Simulation summary

WPd4Au (space group Pmmm), Ni_Pd (next to 4 Au, 7 Pd and 1 W), 1 out of 24
functional: SevenNet-l3i5 (machine-learned potential)
substitution energy: 0.18 eV

scheelite-type zirconium orthogermanate, Zn_Ge, 1 out of 4
functional: MS-PBEl
net spin moment of the cell: 2 μB
largest spin moment on one atom: 0.285 μB

Hf2TaS3Se3 (space group R3), isolated sheet, 2L
functional: rVV10
remark: doubtful
work function: 5.08 eV

ZnCN2 (space group R-3m)
functional: DFT-PBEsol
volume: 10.5 Å³/atom
measured: ZnCN2 (I-42d): volume 13.16 Å³/atom (293 K, diffraction)